Computed values

[PET-OMat-S (machine-learned potential)] intermetallic IrNiPd₄ (Amm2): average volume per atom = 14.5 A^3/atom
[DFT (PBEsol)] wurtzite magnesium telluride: average volume per atom = 33.4 A^3/atom; vs measured: volume 32.42 Å³/atom (diffraction)
[DFT (LDA)] Ta4CoNi (Cccm) (remark: doubtful: it includes the strain energy of another functional's geometry): energy per atom referenced to the Cmme atomic arrangement = -3.323 meV per atom
[hybrid DFT (HSE06)] BrF₂Na (R3̄m), external pressure of 15 GPa (remark: doubtful): orientationally averaged effective hole mass (harmonic average) = 0.777 m_0